Computed values

DFT (PBEsol) predicts that Ti3MnPd4 [#123] ((001)-plane biaxial strain: -1.6%) has a volume of 14 Å³ per atom.
r2SCAN meta-GGA predicts that Ni3Ag2In [#5] (at a pressure of 20 GPa) has a volume of 13 Å³ per atom.
PET-OMat-S (machine-learned potential) gives Ti4NiAg [#123] ((110)-plane biaxial strain: -2%) a volume of 16 Å³ per atom.
r2SCAN meta-GGA gives Al4B3N6P [#160] a volume of 9 Å³ per atom.
rVV10 predicts that ordered NbTe1.25S0.75 [#8] has a volume of 25 Å³ per atom.
In experiments on C10H16N2O3S4 (C2/c), the volume is 11.05 Å³/atom (300 K, diffraction). HSE06+D3(BJ) gives C10H16N2O3S4 [#15] a volume of 10 Å³ per atom.
DFT (PBEsol) gives Zr2GeC MAX phase a volume of 16 Å³ per atom.
r2SCAN meta-GGA predicts that germanium(IV) selenide (GeSe2) [#122] (at a pressure of 4 GPa) has a volume of 24 Å³ per atom.
MACE-MPA-0 (machine-learned potential) gives AuSnBi [#215] a volume of 28 Å³ per atom.
r2SCAN meta-GGA predicts that ordered PdSi2.5Ge0.5P2 [#1] (uniaxial [010] strain of -1.5%) has a volume of 17 Å³ per atom.
r2SCAN meta-GGA predicts that TiIn2AlO6 [R3] (+2% biaxial strain in the (0001) plane) has a volume of 11 Å³ per atom.
rev-vdW-DF2 gives GeIBr2 [#12] a volume of 38 Å³ per atom.
PET-OMAD-S (machine-learned potential) gives Cs2SiH6 [Fm-3m] (-2% uniaxial strain along [001]) a volume of 16 Å³ per atom.
SevenNet-l3i5 (machine-learned potential) predicts that PtAu15 [#187] has a volume of 18 Å³ per atom.
DFT-LDA predicts that RbKHgTe [F-43m] has a volume of 34 Å³ per atom.
DFT (PBEsol) gives CoAuIn [#74] a volume of 18 Å³ per atom.
DFT (PBEsol) predicts that K4WO5 [#79] ((110)-plane biaxial strain: +1%) has a volume of 18 Å³ per atom.
Experiment gives unstrained AgInO2 (R-3m) a volume of 14.63 Å³/atom (diffraction). r2SCAN meta-GGA gives delafossite AgInO2 [R-3m] (-3% biaxial strain in the (11-20) plane) a volume of 14 Å³ per atom.
r2SCAN meta-GGA gives Y5Si3 [#193] a volume of 25 Å³ per atom.
Experimentally, ZnCN2 (I-42d) has a volume of 13.16 Å³/atom (293 K, diffraction). r2SCAN meta-GGA predicts that zinc carbodiimide (ZnCN2) [#166] has a volume of 11 Å³ per atom.
MEAM (force field) predicts that FeMnNi3 [Cmcm] (at 10 GPa) (remark: doubtful: it relaxed to a cell whose proportions differ from the given one's by over 8%) has a volume of 11 Å³ per atom.
PET-MAD-S 1.6 (machine-learned potential) gives Zr3MoRu2Si3 [Amm2] a volume of 16 Å³ per atom.
Measurements on Ag (Fm-3m) at ambient pressure find a volume of 17.05 Å³/atom (293 K, diffraction). EAM (force field) gives body-centered cubic metallic silver (at a pressure of 2.5 GPa) a volume of 17 Å³ per atom.
HSE06 hybrid DFT gives RbLiGeF6 [#149] a volume of 16 Å³ per atom.
DFT (PBEsol) gives Ru3Ni [#123] a volume of 13 Å³ per atom.
r2SCAN meta-GGA gives ScRhCoSi2 [#5] (uniaxial [100] strain of +0.5%) a volume of 14 Å³ per atom.
DFT (PBEsol) gives GaAl4As2Sb3 [I-4m2] (-0.5% biaxial strain in the (001) plane) a volume of 26 Å³ per atom.
PET-MAD-S 1.6 (machine-learned potential) predicts that Rb2GeBr3Cl2I [Cm] (Cm order with 60% unlike pairs) has a volume of 33 Å³ per atom.
r2SCAN meta-GGA gives YZnIn [#187] a volume of 23 Å³ per atom.
PET-OMat-S (machine-learned potential) predicts that Na2PbI4 [#65] has a volume of 41 Å³ per atom.
Measurements on LiCN (Pnma) find a volume of 17.69 Å³/atom (diffraction). PET-MAD-S 1.6 (machine-learned potential) predicts that lithium cyanide (LiCN) [#62] has a volume of 18 Å³ per atom.
r2SCAN+D3(BJ) predicts that ordered Sr5N2Se0.5S1.5 [#1] ((010)-plane biaxial strain: -1%) has a volume of 25 Å³ per atom.